First-principles data

- AgScS2 (R-3m, rhombohedral): DFT (PBEsol) lowest optical phonon at the zone centre (negative if imaginary) 46.88 cm⁻¹
- PtTe (P42/mmc, tetragonal): DFT-LDA volume 25.9 Å³/atom; vs measured: PtTe (P63/mmc): volume 19.93 Å³/atom (diffraction)
- CdSnSeTe (P3m1, trigonal): DFT-LDA energy of formation -0.28 eV/atom
- Cu3InGa2O6 (C2/m, monoclinic): SCAN (remark: doubtful: it includes the strain energy of another functional's geometry) energy of mixing from CuGaO2 and CuInO2 in the R-3m structure 17.62 meV/atom
- hexagonal H2CdO2, -2.4% biaxial strain in the (0001) plane, other dimensions held: PBE+D3(BJ) mean electron mass 0.32 m_e
- CaWO4 (I41/amd): PET-OMAD-S (machine-learned potential) elastic constant C44 20.48 GPa, Poisson's ratio (Hill average) 0.342, longitudinal speed of sound in a polycrystal 4.600 km/s, transverse speed of sound in a polycrystal 2.255 km/s, elastic Debye temperature 306.2 K; vs measured: CaWO4 (tetragonal, I41/a): Poisson's ratio 0.293 (295 K, Hill average of measured adiabatic single-crystal elastic constants), longitudinal speed of sound 4.616 km/s (293 K, Hill average of single-crystal elastic constants), transverse speed of sound 2.465 km/s (295 K, Hill average of single-crystal elastic constants), Debye temperature 349.1 K (293 K, from elastic constants, Hill average of single-crystal elastic constants)
- NaNCO (R3m, rhombohedral): DFT (PBEsol) volume 14.3 Å³/atom; vs measured: volume 13.93 Å³/atom (diffraction)
- GaBP2 (P-4m2, tetragonal), -1% biaxial strain in the (001) plane: DFT (PBEsol) strain normal to the (001) plane 0.646 %
- w-AlN: GLLB-SC theoretical band gap 6.46 eV; vs measured: band gap 6.23 eV (300 K)
- zincblende ZnS, -1.5% uniaxial strain along [111]: DFT (PBEsol) transverse speed of sound in a polycrystal 2.847 km/s, elastic Debye temperature 355.4 K; vs measured: unstrained ZnS (F-43m): transverse speed of sound 2.776 km/s (295 K, Voigt-Reuss-Hill average of measured elastic constants); unstrained ZnS (cubic, F-43m): Debye temperature 315 K (300 K)
- Sr2MoWO8 (I-4, tetragonal): DFT (PBE) (remark: doubtful) mean electron mass 3.32 m_e
- Y3PbS4 (Pm-3m, cubic): PET-OMAD-S (machine-learned potential) bulk modulus 85 GPa
- NaTlO2 (R-3m, rhombohedral): r2SCAN meta-GGA lattice constant a 3.369 Å, lattice constant c 16.39 Å, density 8.021 g/cm³, mean distance to the nearest neighbour 2.343 Å; vs measured: a = 3.35, c = 16.52 Å (α-NaFeO2 type)
- PbS2 (P42/mnm, tetragonal): r2SCAN meta-GGA density 5.636 g/cm³, mean distance to the nearest neighbour 2.637 Å, lattice constant a 6.353 Å, lattice constant c 3.961 Å, mean distance from the S site to its 3 nearest neighbours 2.675 Å
- cubic antiperovskite MgCNi3, -3.6% biaxial strain in the (001) plane: r2SCAN+rVV10 theoretical band gap 0.00 eV; vs measured: unstrained MgCNi3 (Pm-3m): band gap 0 eV (a metal, no gap)
- C15 ZrW2, -0.5% biaxial strain in the (110) plane: MACE-MPA-0 (machine-learned potential) energy relative to the unstrained cell 1.085 meV/atom, mean in-plane stress, positive in tension -1.855 GPa